How well do first-principles methods describe RbAlAs2O7 (P-1)?

### Density
| source | value | notes |
|---|---|---|
| measured | 3.9 g/cm³ | triclinic, directly measured, uncertainty 0.3 |
| measured | 4.09 g/cm³ | triclinic, calculated from lattice parameters, X-ray diffraction |
| r²SCAN | 4.06 g/cm³ | calculated |

### Volume
| source | value | notes |
|---|---|---|
| measured | 13.80 Å³/atom | diffraction |
| r²SCAN | 13.92 Å³/atom | calculated |